## CsBrF<sub>6</sub> (caesium hexafluorobromate) (R-3m, rhombohedral), on the lattice of CsClF6
revTPSS results
theoretical band gap: 3.8 eV

## lithium lanthanum ruthenium oxide (LiLa<sub>2</sub>RuO<sub>6</sub>) (C2/m, monoclinic)
HSEsol results
remark: not the ground state
theoretical band gap: 2.1 eV

## δ-GaSe (P63mc), -2% uniaxial strain along [11-20]
TASK results
theoretical band gap: 2.2 eV
experimental value: GaSe (P63mc): band gap 2.3 eV (film, 3 layers, 77 K, scanning tunnelling spectroscopy)

## Ag<sub>2</sub>TeI<sub>4</sub> (I4/m, tetragonal), +1.6% biaxial strain in the (100) plane
WC results
theoretical band gap: 1.5 eV

## Pd3S2 (R32)
HISS results
theoretical band gap: 0.0 eV

## intermetallic W<sub>3</sub>Sn (Pm-3n, cubic)
hybrid DFT (HSE06) results
theoretical band gap: 0.0 eV

## KAgBr2 (P4/nmm)
PBEsol+D3(BJ) results
theoretical band gap: 1.6 eV

## intermetallic Mg<sub>2</sub>PtAg (P4/mmm, tetragonal)
WC results
theoretical band gap: 0.0 eV

## GeSi<sub>3</sub> (P3m1, trigonal)
ωB97X results
theoretical band gap: 5.2 eV

## CoAsTe (Pmn2<sub>1</sub>, orthorhombic), on the lattice of IrAsTe
DFT (PBEsol) results
theoretical band gap: 0.0 eV

## zirconium tin oxide (Zr<sub>6</sub>Sn<sub>2</sub>O) (P-3m1, trigonal)
DFT (r2SCAN) results
theoretical band gap: 0.0 eV

## strontium hafnium oxide (Sr<sub>2</sub>Hf<sub>3</sub>O<sub>8</sub>) (C2/m, monoclinic), at 4.5 GPa
v2-sregTM results
theoretical band gap: 4.5 eV

## Bi5SbWO12 (P1), +1.5% biaxial strain in the (010) plane
hybrid DFT (HSE06) results
theoretical band gap: 3.3 eV

## K2PbSSe (P21/m)
DFT (r2SCAN) results
theoretical band gap: 1.5 eV

## At<sub>2</sub>Cl (C2, monoclinic)
HSE06+D3(BJ) results
theoretical band gap: 1.6 eV

## InGe<sub>2</sub>Te<sub>3</sub> (P-3m1, trigonal), on the lattice of InSn2Te3
DFT (PBEsol) results
theoretical band gap: 0.0 eV